At the r2SCAN level, Sc2WO6(100) surface in P42/mnm (O termination above 2 O, from the bulk band edges) shows an ionization potential (IP) of 7.85 eV. At the r²SCAN+U level, MnVSbO6 in Pbcn shows a cell volume per atom of 11.0 Å³/atom. As measured, it has a volume of 11.01 Å³/atom (diffraction). According to r²SCAN+rVV10 with HSE06 band edges, a native S interstitial in Cd3Se2S in Cc has a zero-phonon line for electron capture in charge state +1 of 1.29 eV, a reorganisation energy λ for electron capture by a centre of charge +1 of 0.29 eV, an average phonon energy for electron capture in charge state +1 of 25 meV, a lower-bound estimate of the Huang–Rhys parameter S for electron trapping in charge state +1 of 11.6, a classical NMP barrier (e⁻ capture, initial charge state +1) of 0.84 eV and a free-to-bound emission peak (radiative electron capture, initial q = +1) of 1.00 eV. At the r²SCAN+rVV10 with HSE06 band edges level, Hf-site Cr in Ba2HfSe2S2 in I4/mmm (remark: further charges may be stable) shows a number of unpaired electrons in the 0 charge state of 2 and a number of unpaired electrons in the -1 charge state of 3. At the r2SCAN level, Sc5Rh4Si10(221) surface in P4/mbm (a half layer of Si termination above Sc) shows a work function φ of 3.91 eV. According to r²SCAN+rVV10 with HSE06 band edges, interstitial H in AgZn2AlTe4 in I-42m (at the allowed chemical potentials that minimize its formation energy) has an energy of defect formation with the Fermi level at the gap centre of 1.86 eV. According to r²SCAN+rVV10, Br and C on each other's sites in Pr3CBr5 in P-1 (charge: 0) (remark: ends as another defect, in which an exchanged atom lies far from the site that it was given) has a defect formation energy E_form of a closely spaced antisite pair of 4.15 eV. According to r2SCAN, cubic LaMn7O12(100) surface (2 O termination above 2 O and 4 Mn) has a work function φ of 5.53 eV.